[PET-OMAD-S (machine-learned potential)] Ti4GeC3 (space group P-43m): volume = 15.0 Å³/atom
[r²SCAN] Mn2SbPO6 (space group Cmcm): magnetic moment = 0.00 μB/atom
[WC] Ag2NiSn (space group Pmmn): density of states within about 0.2 eV of the Fermi level = 0.424 states/eV per atom
[PET-MAD-S 1.6+D3(BJ) (machine-learned potential)] BaScGeH (space group P-6m2): volume = 22.5 Å³/atom
[MACE-MPA-0 (machine-learned potential)] nickel monogermanide (NiGe) (space group Pm-3m): elastic constant C11 = 133.7 GPa, elastic constant C12 = 109.4 GPa, elastic constant C44 = -9.33 GPa
[PBE+D3(BJ)] VWN2Se2 (space group P4/mmm), +3% biaxial strain in the (001) plane: magnetic moment = 0.22 μB/atom
[vdW-DF] simple cubic elemental antimony, started as Pm-3m: density of states within about 0.4 eV of the Fermi level = 0.559 states/eV per atom, energy relative to the R-3m structure = 0.00 meV/atom
[PBE] KCuIn (space group F-43m): volume = 30.2 Å³/atom
[SevenNet-l3i5 (machine-learned potential)] SrAl2SnO6 (space group P4/mmm): formation energy = -2.25 eV/atom
[WC] MnZn (space group Pm-3m), +2% biaxial strain in the (110) plane, other dimensions held: density of states within about 0.2 eV of the Fermi level = 0.526 states/eV per atom, mean Fermi velocity = 3.022 10⁵ m/s, spin polarisation near the Fermi level = -8.90 %, largest spin moment on one atom = 3.010 μB, energy relative to the unstrained cell = 8.950 meV/atom, mean in-plane stress, positive in tension = 5.527 GPa [experiment: unstrained Mn0.50Zn0.50 (alloy, β1, CsCl type, Pm-3m): ordered moment 3.4 μB (for Mn, canted, total Mn moment, neutron diffraction)]
[PBEsol] Na2TaNbO6 (space group P4/mmm) (remark: doubtful): hole mass (harmonic mean over directions) = 1.652 m_e
[PBEsol] TiVSi4 (space group P21/m): formation energy = -0.52 eV/atom
[HSE06] cubic hafnium(IV) oxide: calculated smallest direct gap = 5.420 eV [experiment: HfO2 (monoclinic, P21/c): smallest direct gap 5.61 eV (powder, 300 K, diffuse reflectance)]
[PBE] SnWO5 (space group Pmma), -2.4% biaxial strain in the (001) plane: density of states within about 0.4 eV of the Fermi level = 0.130 states/eV per atom
[HSE03] Ge2As2Te5 (space group P-3m1), +1.2% biaxial strain in the (0001) plane: calculated band gap = 0.39 eV
[RPBE] Ag2TaNbO6 (space group R3): elastic constant C33 = 197.1 GPa, elastic constant C44 = 23.68 GPa, Poisson's ratio (Hill average) = 0.376, longitudinal speed of sound in a polycrystal = 4.659 km/s, transverse speed of sound in a polycrystal = 2.080 km/s, elastic Debye temperature = 297.4 K
[PBEsol] Ba2TiSnO6 (space group P4/mmm): volume = 13.4 Å³/atom
[LDA] MnPSe3 (space group R-3): calculated smallest direct gap = 0.796 eV [experiment: band gap 2.5 eV]
[LDA] PbMgS2 (space group P3m1): calculated smallest direct gap = 1.548 eV
[MACE-MPA-0 (machine-learned potential)] MoGeSi (space group Fdd2): volume = 14.4 Å³/atom
[rev-vdW-DF2] MgCu3O4 (space group I4mm): magnetic moment = 0.10 μB/atom
[PBE] LaSb2As3 (space group P-6m2), +0.75% biaxial strain in the (10-10) plane (remark: doubtful): density of states within about 0.2 eV of the Fermi level = 0.336 states/eV per atom
[AM05] KYHf2O6 (space group I-42m): hole mass (harmonic mean over directions) = 1.211 m_e
[PBEsol] TiAl2 (space group Cmmm): density of states within about 0.2 eV of the Fermi level = 0.440 states/eV per atom